Calculated properties

Within PET-OMat-S (machine-learned potential), ScNi<sub>2</sub>P<sub>2</sub> (I4/mmm) is found to have a lowest optical-branch frequency at the BZ center (negative for an imaginary mode) of 130.0 cm⁻¹.

When ZnO (P63mc) is measured, the volume is 11.90 Å³/atom (293 K, diffraction). Within SCAN+rVV10, ZnO (R3m) is found to have a cell volume per atom of 11.7 Å^3/atom.

Ba2IrCu (R3m) (+1.5% biaxial strain in the (0001) plane) was studied in PBEsol, where its theoretical band gap equals 0.00 eV.

YFe<sub>2</sub>Ga<sub>2</sub>C (P4/mmm) was studied in HSE06, where its bulk modulus B<sub>0</sub> equals 168 GPa.

VPd (P4/nmm) was studied in r2SCAN (remark: doubtful), where its Fermi-surface average of v<sub>F</sub> equals 2.335 10⁵ m/s and its Drude plasma energy ħω_p along the c axis equals 3.505 eV.

SrTiIrIn (F-43m) was studied in N12 (remark: doubtful), where its ε<sub>s</sub> equals 60.1.

Within HSE06, LaPtO<sub>4</sub> (P-1) (in the LaNiO<sub>4</sub> lattice) (remark: doubtful: the run may have ended in a false, metastable or unconverged electronic or spin state) is found to have a theoretical band gap of 0.00 eV.

Within HSE06, NiSnO<sub>3</sub> (R-3) (-1.5% uniaxial deformation along [11-20]) is found to have a total magnetic moment per atom of 0.40 Bohr magnetons per atom.